SnZn4SSe4 in R3m | GW (G0W0 from PBE) | calculated band gap: 0.9 eV
WSi2 in Fddd | TM | calculated band gap: 0.0 eV [experiment: WSi2 (hexagonal, P6222): band gap = 0.4 eV (film, resistivity vs temperature)]
Ir3Ge in I4/mcm | PET-OMAD-S (machine-learned potential) | atomic volume: 14 Å3/atom
Rb2PdCdHgCl8 in Cm | r²SCAN+D3(BJ)-ATM (remark: doubtful) | hole effective mass mh* harmonically averaged over directions: 4.044 m_e
caesium silver bismuth chloride double perovskite in Fm-3m, -2.4% biaxial strain in (001), no Poisson relaxation | r²SCAN+D3(BJ)-ATM | calculated min. direct gap: 3.105 eV
Cs2SeI4 in I4/mmm | DFT (PBEsol) | minimum optical phonon frequency ω_min at the Γ point (imaginary modes negative): 14.38 cm^-1 | average electronic part of the relative permittivity: 4.055 | long-wavelength index of refraction (isotropic average): 2.014
SbGa3P3As in R3m | PET-OMat-S (machine-learned potential) | atomic volume: 24 Å3/atom
MgY2Al in Fm-3m | WC | mean density of states in a window of roughly ±0.2 eV centred on EF: 0.587 states/eV per atom | Fermi velocity averaged over the Fermi surface: 3.397 10⁵ m/s
ilmenite sodium metaniobate, under biaxial strain of +1% in the (0001) plane | vdW-DF2 | atomic volume: 14 Å3/atom [experiment: unstrained NaNbO3 (R-3): volume = 12.83 Å³/atom (diffraction)]
LaY2In3 in P4/mmm | PET-OMat-S (machine-learned potential) | GH: 17.49 GPa | VRH Young's modulus: 47.37 GPa | second-order elastic constant C11: 57.50 GPa | second-order elastic constant C12: 52.91 GPa | second-order elastic constant C13: 50.96 GPa | second-order elastic constant C33: 64.44 GPa
CrIrTe in Cmcm, +2.4% shear, axes [010] and [001] | r²SCAN+D3(BJ) | mean density of states in a window of roughly ±0.2 eV centred on EF: 0.351 states/eV per atom | strain energy per atom: 1.126 meV/atom | τ: 0.761 GPa
TaRuC in P-62m | PET-OMAD-S (machine-learned potential) (remark: without LO-TO splitting) | highest Γ-point phonon frequency: 513 cm^-1
MgZnSSe in Pmm2 | r2SCAN meta-GGA | atomic volume: 23 Å3/atom
ordered SrSb2.5As0.5 in Cm | r²SCAN+D3(BJ) | atomic volume: 32 Å3/atom
TaO in P4/nmm, -1.2% uniaxial strain along [001] | HSE06 hybrid DFT | calculated band gap: 0.0 eV
Li2PbGeS4 in I-42m, -1.2% uniaxial strain along [001] | DFT (PBEsol) (remark: without LO-TO splitting) | highest Γ-point phonon frequency: 389 cm^-1
ordered Ge1.5Si1.5C in Pmm2, pressurized to 3 GPa | DFT-LDA | atomic volume: 15 Å3/atom
SrLi2SiTe4 in I-42m, under biaxial strain of +0.8% in the (001) plane | MACE-MPA-0 (machine-learned potential) | strain energy per atom: 0.519 meV/atom | direction-averaged in-plane stress σip (positive for tension): 0.341 GPa
RuAu in P4/nmm | DFT (PBEsol) | bulk elastic modulus: 222 GPa
MgGa2Te4 in P-42m | rSCAN (remark: doubtful: it includes the strain energy of another functional's geometry) | enthalpy of formation: -0.6 eV per atom
CuZnIn in F-43m, keeping the PtZnIn lattice | HSE06 hybrid DFT | minimum optical phonon frequency ω_min at the Γ point (imaginary modes negative): 101.7 cm^-1
Nb6Mn4AgPd in I4/mmm | HSE06 hybrid DFT | mean density of states in a window of roughly ±0.4 eV centred on EF: 0.482 states/eV per atom | maximum phonon frequency at Γ (simulation cell): 311.9 cm^-1 | energy relative to the composition-weighted average of Nb3Mn2Pd and Nb3Mn2Ag in their P4/mmm forms: 7.640 meV/atom
CaMgAl in Imma | DFT (PBEsol) | mean density of states in a window of roughly ±0.2 eV centred on EF: 0.593 states/eV per atom | GH: 30.22 GPa | VRH Young's modulus: 73.37 GPa | direction-averaged ωp: 5.219 eV | directionally averaged resistivity–mean free path product: 12.58 10⁻¹⁶ Ω m² | polycrystalline Poisson's ratio ν (Hill average): 0.214
gamma′-TiCo3, under biaxial strain of -2.4% in the (111) plane | DFT-LDA | net magnetization: 0.0 μB per atom
TaAu5 in C2/m | EAM (force field) (remark: doubtful: it relaxed to a cell whose proportions differ from the given one's by over 8%) | minimum optical phonon frequency ω_min at the Γ point (imaginary modes negative): 17.42 cm^-1
CsRbLi2Hg2Se4 in Cmm2 | AM05 | electron effective mass m*: 0.35 m_e
La3Bi6SbAs2 in C2/m, +1% biaxial strain in (010), no Poisson relaxation | HISS+SOC | calculated band gap: 0.0 eV
InBr2Cl in C2 | r²SCAN+D4 | energy relative to the composition-weighted average of InCl3 and InBr3 in their C2/m forms: 2.283 meV/atom
zinc silicon diarsenide (ZnSiAs2) in R3m, pressurized to 6 GPa | DFT (PBEsol) | atomic volume: 20 Å3/atom
Hf2N2Se in Immm | TASK | hole effective mass mh* harmonically averaged over directions: 0.540 m_e
zincblende magnesium telluride | r²SCAN+D4 | average electronic part of the relative permittivity: 4.959 | long-wavelength index of refraction (isotropic average): 2.227 | birefringence Δn (ne − no): 0.000
stannite CZGeSe | r2SCAN meta-GGA | minimum optical phonon frequency ω_min at the Γ point (imaginary modes negative): 62.80 cm^-1